Calculated properties

An isolated sheet of monoclinic Sn₃S₄Se₂ in C2/m (2 ML) was studied in DFT-LDA, where its ionisation energy equals 6.31 eV.
A neutral Nb vacancy in tetragonal NbAu₂Zn₃ in P4/mmm (24 atoms/cell) was studied in GGA-PBEsol, where its density of states within about 0.4 eV of the Fermi energy equals 0.464 states/eV per atom.
Within GGA-PBEsol, monoclinic Ag₂In₂SO₃ in Pm (remark: doubtful: the cell's symmetry or starting geometry may have kept it from a lower structure) is found to have a heat of formation of -0.82 eV atom⁻¹.
thortveitite-type indium germanate in C2/m was studied in r²SCAN, where its calculated largest eigenvalue gap in the neighborhood of the Fermi level equals 2.747 eV and its calculated gap between the highest occupied and lowest unoccupied levels equals 2.747 eV. Experimentally, In2Ge2O7 (C2/m) has a band gap of 4.43 eV.
tau-manganese aluminum was studied in GGA-PBEsol, where its density of states within about 0.4 eV of the Fermi energy equals 0.593 states/eV per atom, its degree of spin polarisation around E_F equals -39.56 % and its largest local magnetic moment (spin contribution) equals 2.289 μ_B. When MnAl (τ, P4/mmm) is measured, the ordered moment is 1.94 μB (for Mn).
a rhombohedral Au₃In₃Sb(0001) slab in R-3 (11.2 Å thick layer) was studied in HSE, where its calculated E_g equals 0.00 eV.
Within r²SCAN, monoclinic Zr₂Ta₂WC₅ in C2/m is found to have a density of states within about 0.4 eV of the Fermi energy of 0.315 states/eV per atom.
Within GGA-PBEsol, a neutral Sb vacancy (site 2 of 4) in Ga3AlSb4 in Pm (32-atom cell, from the pure elements) is found to have a formation energy of 2.73 eV.
The (100) surface of RbLiCl2 in Cmcm (6.1 Å film) was studied in PET-OMat-S+D3(BJ) (machine-learned potential), where its surface energy equals 0.36 J/m^2.
X2-Y2SiO5 in C2/c was studied in DD-RSH-CAM, where its calculated largest eigenvalue gap in the neighborhood of the Fermi level equals 8.129 eV and its calculated gap between the highest occupied and lowest unoccupied levels equals 8.129 eV. In the lab, it shows an optical gap of 6.69 eV (8 K).
Within GGA-PBEsol, Bi on the Sb site in α-magnesium silver antimonide (site fraction 1/8) is found to have a cell parameter a of 9.171 Å, a c-axis length of 12.59 Å, an average distance from the dopant site to its 9 nearest neighbors of 3.057 Å and a relative change in volume per atom of 0.791 %.
Within GGA-PBEsol, trigonal Cd₂HgZn₃Se₆ in P3m1 is found to have a Hill shear modulus of 19.07 GPa, a Hill-averaged Young's modulus of 51.41 GPa, an elastic stiffness c11 of 80.05 GPa, an elastic stiffness c12 of 43.86 GPa and an elastic stiffness c13 of 38.87 GPa.
a rhombohedral PtPd₂Ge₄(11-20) slab in R-3m (5.9 Å thick layer) was studied in HSE, where its E_vac − E_F equals 4.69 eV.
Within SCAN+rVV10, Pb4Hf2Ti2SeO11 in P1 (far pair) (remark: doubtful: it includes the strain energy of another functional's geometry) is found to have an E_int of the pair (< 0 for attraction) of 0.557 eV.
Ca on the Rb site in orthorhombic CsRb₂MgBr₅ in Immm (site fraction 1/8) was studied in HSE (remark: doubtful), where its net spin magnetization integrated over the cell equals 0.250 μ_B and its largest local magnetic moment (spin contribution) equals 0.029 μ_B.
tetragonal CsCo₂Se₂ in I4/mmm was studied in vdW-DF, where its density of states within about 0.4 eV of the Fermi energy equals 0.885 states/eV per atom, its degree of spin polarisation around E_F equals -41.61 % and its largest local magnetic moment (spin contribution) equals 1.931 μ_B. In experiments on it, the ordered moment is 0.772 μB (single crystal, for Co, 10 K, single-crystal neutron diffraction).